DFT results

Crystal & Symmetry & Case & Theory & Remark & Result & measured \\
\hline
zirconium titanium oxide (ZrTiO₄) & P-4m2 & 8 GPa & GW (G₀W₀@PBE) & - & theoretical direct gap E_g,dir 4.045 eV & ZrTiO4 (alloy, Pbcn) at ambient pressure: band gap = 3.65 eV (diffuse reflectance at room temperature) \\
titanium cobalt antimonide (Ti₄CoSb₂) & I4/mcm & - & DFT (PBE) & - & a 10.34 angstrom; c-axis length 4.837 angstrom & - \\
B3 ZnO & - & - & rigid-ion Morse (force field) & - & bulk modulus B_0 152 GPa & ZnO (zincite, P63mc): bulk modulus = 139.4 GPa (polycrystal, 298 K, adiabatic, 99% dense, ultrasonic interferometry) \\
HfGe₃O₈ & P-42m & - & DFT (r2SCAN) & - & static k value 20.5 & - \\
hafnium zirconium titanium oxide (Hf₂ZrTiO₈) & P-42m & -1.5% (001) biaxial strain & DFT (r2SCAN) & - & electron effective mass m* 2.10 m0 & - \\
Y₂OTe₂ & P-6m2 & +2% [0001] uniaxial strain, lateral dimensions fixed & AM05 & - & energy difference ΔE with respect to the unstrained lattice 5.315 meV atom⁻¹; uniaxial stress (tension positive) 3.165 GPa & - \\
NiAs-type MoN & P63/mmc & +0.5% uniaxial strain along [0001] & DFT (PBEsol) & - & a 2.892 angstrom; c-axis length 5.462 angstrom; ρ_calc 9.227 g/cm³; mean nearest-neighbour distance 2.157 angstrom; shortest N–neighbor distance in the first coordination shell 2.157 angstrom; maximum distance from N to its first-shell neighbors 2.157 angstrom & unstrained MoN (hexagonal): density = 9.2 g/cm³ (298 K) \\
Mg2SnGeO6 & R3 & -1% uniaxial strain along [11-20] & r2SCAN+rVV10 & - & electron effective mass m* 0.32 m0 & - \\
niobium molybdenum nitride (NbMoN₂) & P-6m2 & - & DFT (PBE) & - & near-Fermi-level density of states (DOS, window half-width ≈ 0.2 eV) 0.464 states/eV per atom; mean carrier speed at the Fermi energy 4.727 10⁵ m/s & - \\
gallium indium nitride (GaIn₅N₆) & P3m1 & under uniaxial strain of +2.4% in the [0001] direction & PBE+D3 & - & theoretical electronic band gap 0.00 eV & - \\
iron nickel oxide (FeNi₂O₄) & Fd-3m & +1.6% (001) biaxial strain & RPBE & doubtful & near-Fermi-level density of states (DOS, window half-width ≈ 0.4 eV) 0.814 states/eV per atom & - \\
gallium aluminum nitride (Ga₃AlN₄) & Cm & under uniaxial strain of +3% in the [001] direction & DFT (PBEsol) & - & electron effective mass m* 0.20 m0 & - \\
GeSi2N4 & P21/m & - & PET-OMAD-S (machine-learned potential) & - & ΔH_f -0.90 eV per atom & - \\
iron platinum carbide (FePt₆C₃) & Cm & - & DFT (PBE) & - & net magnetic moment μ 0.23 μB/atom & - \\
orthorhombic SiS₂ & Ibam & +0.8% (001) biaxial strain & PBE+D3(BJ) & - & maximum distance from Si to its first-shell neighbors 2.142 angstrom; strain perpendicular to the (001) plane -0.007 % & - \\
molybdenum vanadium carbide (MoVC) & P3m1 & - & DFT (PBE) & - & ρ_calc 7.470 g/cm³; mean nearest-neighbour distance 2.059 angstrom; a 2.985 angstrom; c-axis length 4.578 angstrom; mean Mo-site bond distance (CN = 3) 2.109 angstrom & - \\
Li₈GeO₆ & R-3 & - & hybrid DFT (HSE06) & - & theoretical direct gap E_g,dir 6.028 eV & - \\
Ga-I & - & 8 GPa & DFT-LDA & - & minimum optical phonon frequency ω_min at the Γ point (imaginary modes negative) 85.31 cm-1 & - \\
InAlP2 & P3m1 & on the lattice of InAlAs2 & DFT (PBEsol) & - & Voigt–Reuss–Hill shear modulus 35.62 GPa; E_VRH 84.52 GPa; second-order elastic constant C11 95.75 GPa; second-order elastic constant C12 23.78 GPa; second-order elastic constant C13 13.81 GPa & - \\
tantalum niobium nitride (TaNbN₂) & Pmm2 & +1% (001) biaxial strain & PET-OMat-S (machine-learned potential) & - & energy difference ΔE with respect to the unstrained lattice 5.010 meV atom⁻¹; average in-plane normal stress (+ tensile, − compressive) 7.139 GPa & - \\
fcc Ge & - & - & DFT (PBE) & - & ρ_calc 6.121 g/cm³; mean nearest-neighbour distance 3.032 angstrom; a 4.287 angstrom; mean Ge-site bond distance (CN = 12) 3.032 angstrom & Ge (diamond, Fd-3m): density = 5.35 g/cm³ (293 K) \\
indium aluminum phosphide (In₅AlP₆) & Pm & -2% (001) biaxial strain & PET-MAD-S 1.6+D3(BJ) (machine-learned potential) & - & energy difference ΔE with respect to the unstrained lattice 9.077 meV atom⁻¹; average in-plane normal stress (+ tensile, − compressive) -3.062 GPa & - \\
lutetium yttrium aluminum oxide (LuYAl₂O₆) & P4/mmm & 4 GPa & DFT (PBEsol) & - & reciprocal of the direction-averaged inverse hole effective mass 0.720 m0 & - \\
TiMoN2 & P-3m1 & on the lattice of ZrMoN2 & DFT-LDA & - & near-Fermi-level density of states (DOS, window half-width ≈ 0.2 eV) 0.320 states/eV per atom; mean carrier speed at the Fermi energy 3.122 10⁵ m/s & - \\